With SevenNet-l3i5 (machine-learned potential), we obtain for Ni3Fe2S2 (R-3m) a cell volume per atom of 12.6 Å3/atom.

With SevenNet-l3i5 (machine-learned potential), we obtain for cubic antiperovskite Ca3SbN a cell volume per atom of 23.2 Å3/atom. Experimentally, it has a volume of 22.87 Å³/atom (diffraction).

Calculations on rhombohedral SnGe5N8 (R-3m, rhombohedral) with PBE yield a cell volume per atom of 10.8 Å3/atom.

With PBE+D3(BJ), we obtain for CdSn3O4 (Pmm2) a cell volume per atom of 17.2 Å3/atom.

Calculations on trigonal HgZnS2 (P3m1, trigonal) with LDA yield a cell volume per atom of 21.4 Å3/atom.

With PBE, we obtain for orthorhombic CuInAl (Fmmm, orthorhombic) a cell volume per atom of 17.7 Å3/atom.

With PET-MAD-S 1.6+D3(BJ) (machine-learned potential), we obtain for monoclinic Y2ScInN4 (C2/m, monoclinic) (+2.4% axial strain in the [001] direction) a cell volume per atom of 13.3 Å3/atom.

With PBE, we obtain for orthorhombic Hf2ZrTiO8 (Pmm2, orthorhombic) (ε_biax = -1% in the (001) plane) a cell volume per atom of 20.0 Å3/atom.

With CHGNet 0.3.0 (machine-learned potential), we obtain for MgZn5Se6 (P3m1) a cell volume per atom of 24.2 Å3/atom.

With PBE, we obtain for tetragonal LiFeSnO4 (I-4m2, tetragonal) a cell volume per atom of 11.6 Å3/atom.

With CHGNet 0.3.0+D3(BJ) (machine-learned potential), we obtain for cubic rubidium cadmium trifluoride (Pm-3m, cubic) (ε_biax = -0.75% in the (110) plane) a cell volume per atom of 17.8 Å3/atom.

Calculations on orthorhombic Pd5NiGe3 (Amm2, orthorhombic) with PBEsol yield a cell volume per atom of 14.3 Å3/atom.

Calculations on cubic SnSi3C4 (P-43m, cubic) (ε_biax = -1% in the (111) plane) with PBEsol yield a cell volume per atom of 11.4 Å3/atom.

With PET-OMat-S (machine-learned potential), we obtain for orthorhombic LiSbS2 (Pmmm, orthorhombic) (at 2 GPa) a cell volume per atom of 22.0 Å3/atom.

Calculations on luzonite-type Ga3InN4 with PBE yield a cell volume per atom of 13.0 Å3/atom.

With PET-OMAD-S (machine-learned potential), we obtain for trigonal Na2LiF3 (P-3m1, trigonal) (ε_biax = -2% in the (0001) plane) a cell volume per atom of 10.7 Å3/atom.

Calculations on rhombohedral yttrium orthoferrite (R-3c, rhombohedral) with MACE-MPA-0 (machine-learned potential) yield a cell volume per atom of 11.8 Å3/atom. Experimentally, YFeO3 (Pnma) has a volume of 11.19 Å³/atom (diffraction).

Calculations on BaSr4V5O15 (P4/mmm) with PBE+U yield a cell volume per atom of 12.1 Å3/atom.

Calculations on Sn3Ge3N8 (R3) with PBEsol yield a cell volume per atom of 13.0 Å3/atom.

Calculations on hexagonal TiWAl (P-6m2, hexagonal) with MACE-MPA-0 (machine-learned potential) yield a cell volume per atom of 15.8 Å3/atom.

With MACE-MPA-0 (machine-learned potential), we obtain for rhombohedral sodium indate (R-3m, rhombohedral) (-2% axial strain in the [11-20] direction) a cell volume per atom of 12.8 Å3/atom.

Calculations on WNb6 (Fmmm) with PBEsol yield a cell volume per atom of 17.1 Å3/atom.

With r²SCAN, we obtain for orthorhombic AlCu (Pmmn, orthorhombic) (ε_biax = +3.6% in the (010) plane) a cell volume per atom of 13.4 Å3/atom. In the lab, unstrained AlCu (C2/m) shows a volume of 14.03 Å³/atom (diffraction).

With PET-MAD-S 1.6 (machine-learned potential), we obtain for hexagonal MgCd2S3 (P6_3mc, hexagonal) (ε_biax = -1% in the (10-10) plane) a cell volume per atom of 24.3 Å3/atom.

With PBEsol, we obtain for monoclinic Sn6SSe2Te3 (C2/m, monoclinic) a cell volume per atom of 28.1 Å3/atom.

Calculations on trigonal SnSiGe2 (P3m1, trigonal) (ε_biax = -1.6% in the (0001) plane) with PBE yield a cell volume per atom of 25.2 Å3/atom.

Calculations on cubic lead metasilicate (Pm-3m, cubic) (ε_biax = +1.6% in the (111) plane) with PBE yield a cell volume per atom of 10.8 Å3/atom. Experimentally, unstrained PbSiO3 (P2/c) has a volume of 14.93 Å³/atom (diffraction).

Calculations on orthorhombic ScPb2TaO6 (Amm2, orthorhombic) (-1% axial strain in the [001] direction) with WC yield a cell volume per atom of 13.4 Å3/atom.

With rVV10, we obtain for cubic AuCu2In (F-43m, cubic) a cell volume per atom of 16.6 Å3/atom.

Calculations on orthorhombic Ag5InSn2 (Pmm2, orthorhombic) (at 1 GPa) with PBE yield a cell volume per atom of 20.3 Å3/atom.

With PET-OMat-S (machine-learned potential), we obtain for monoclinic Zn2SnGeN4 (Pc, monoclinic) (-1% axial strain in the [100] direction) a cell volume per atom of 12.8 Å3/atom.

With r²SCAN, we obtain for WC-type niobium mononitride a cell volume per atom of 10.9 Å3/atom. Experiment gives it a volume of 10.44 Å³/atom (diffraction).